Formula & Space group & System & measured & Method & Remark & Result \\
\hline
Cd1 H2 Li1 & #123 & under 10 GPa pressure & - & PET-MAD-S 1.6 (machine-learned potential) & - & volume per atom 10.0 Å^3/atom \\
Ba2 Fe1 Mn1 O6 & #123 & uniaxial strain ∥ [100]: -0.8% & - & DFT-PBEsol & - & volume per atom 11.8 Å^3/atom \\
zinc-blende gallium(III) antimonide & #216 & +2% isotropic strain within the (001) plane & GaSb (F-43m): highest zone-centre phonon 226 cm⁻¹ (by Raman scattering, on a bulk sample) & DFT-PBEsol & without LO-TO splitting & highest optical phonon frequency at Γ 217 1/cm \\
In4 N2 P1 Sb1 & #8 & - & - & DFT (r2SCAN) & - & d_min(Sb–first shell) 2.705 Å; longest Sb–neighbour distance in the first coordination sphere 2.818 Å \\